[r2SCAN] Ca₆BiAsN₂ (No. 225): theoretical band-gap energy = 0.9 eV
[PBEsol] RbCu₄PoS₂ (No. 123): electrical resistivity at 300 K = 43 μΩ cm
[LDA] Hf₂V₃Os (No. 166): R(58.4 nm) from TDDFT = 15.7 %, R(30.4 nm) from TDDFT = 1.83 %, 1/α at 58.4 nm (TDDFT) = 11.8 nm, 1/α at 30.4 nm (TDDFT) = 9.2 nm
[r²SCAN+rVV10] K₂MgPb (No. 63): volume per atom = 39 Å³/atom
[r2SCAN] Fe6SnGe (P4/mmm): formation energy per atom = 0.0 eV per atom
[r2SCAN] K₂ZnF₄ (No. 139): formation energy per atom = -2.9 eV per atom
[r2SCAN] LaRhH₃ (No. 11): calculated density = 6.87 g/cm³, decomposition energy (negative if stable) = -24 meV atom⁻¹, cohesive energy per atom = 3.93 eV per atom
[r2SCAN] CsCl-type CsBr (Pm-3m): formation energy per atom = -2.0 eV per atom [lab value: formation enthalpy = -94.3 kcal/mol (CsCl type, 298 K)]
[r2SCAN] Li₅SbSe (No. 123): effective hole mass mh* along the direction of largest mass = 8.37 m₀, energy separation to the next band at the valence band maximum = 1.12 eV, smallest splitting between the lowest and next conduction bands near the conduction band minimum = 0.55 eV, minimum splitting between the top two valence bands near the VBM = 1.04 eV, splitting between the spin-up and spin-down conduction band minima = 0.00 eV, magnitude of the exchange splitting of the valence band edge = 0.00 eV
[rev-vdW-DF2] Sb₄Te₃ (No. 160): volume per atom = 33 Å³/atom [lab value: Sb4Te3 (R-3m): volume = 31.50 Å³/atom (293 K, diffraction)]
[r²SCAN+rVV10] TaO2(OH) (Cc): volume per atom = 10 Å³/atom
[r2SCAN] Ba₃In₂N₄ (No. 15): static dielectric constant κ = 26
[r²SCAN+rVV10] Pd5AlI2 (I4/mmm): volume per atom = 20 Å³/atom [lab value: volume = 20.07 Å³/atom (diffraction)]
[PBEsol] ScIrZn₂ (No. 225): net magnetic moment μ = 0.0 Bohr magnetons per atom
[r2SCAN] SbAs (P213): formation energy per atom = 0.0 eV per atom
[optB86b-vdW] NbOBr₂ (No. 5): calculated density = 4.87 g/cm³
[PBEsol] LiCaAl (No. 62): calculated density = 1.83 g/cm³, total density of states (TDOS) at EF = 0.34 per eV per atom
[r2SCAN] OsReO6 (Fm-3m): calculated density = 7.51 g/cm³, decomposition energy (negative if stable) = 7 meV atom⁻¹, cohesive energy per atom = 5.51 eV per atom, total density of states (TDOS) at EF = 0.20 per eV per atom
[r²SCAN+rVV10] Sn₂SeS₃ (No. 166): formation energy per atom = -0.5 eV per atom
[r2SCAN] RhIrP (No. 62): formation energy per atom = -0.5 eV per atom
[rev-vdW-DF2] PtI₄ (No. 15): volume per atom = 34 Å³/atom [lab value: PtI4 (Pbca): volume = 34.80 Å³/atom (diffraction)]
[r2SCAN] TlLaCdSe₃ (No. 160): formation energy per atom = -1.3 eV per atom
[PBE] PtAlSi (No. 216), wavelength: 633, thickness: 10: C* value in CIELAB colour space = 13, α_sol (flat surface) = 37 %, visible light transmittance of a 10 nm thick film = 58 %, width of the photon-energy interval showing hyperbolic behaviour = 0.00 eV
[HSE06] Zn₃BeTe₄ (No. 121): theoretical direct gap Eg^dir = 2.82 eV, theoretical band-gap energy (incl. SOC) = 2.48 eV
[r2SCAN] TiAlB₄ (No. 71): maximum phonon frequency ω_max at the Gamma point (no NAC) = 972 cm^-1, lowest optic-mode frequency ω_opt,min = 239 cm^-1, RMS phonon frequency = 577 cm^-1
[HSE06] Ba₂SnPoO₆ (No. 225): formation energy per atom = -2.0 eV per atom
[r²SCAN+rVV10, from the optical spectrum] SrHgI (No. 129): intraband plasma energy ħω_p = 3.43 eV
[r²SCAN+rVV10] beta-Ga₂O₃ (No. 12): volume per atom = 10 Å³/atom [lab value: volume = 10.44 Å³/atom (273 K, diffraction)]
[r²SCAN+D4] HfNI (Pmmn), orbitals: Hf I N: monolayer CBM N(p) fraction = 0.0 %
[r2SCAN] LiPdTl2 (P4/mmm): volume per atom = 20 Å³/atom
[r2SCAN] LiLuMg₂Si₂ (No. 164): theoretical band-gap energy = 0.0 eV
[r2SCAN] RaMoO₄ (No. 141): net magnetic moment μ = 0.0 Bohr magnetons per atom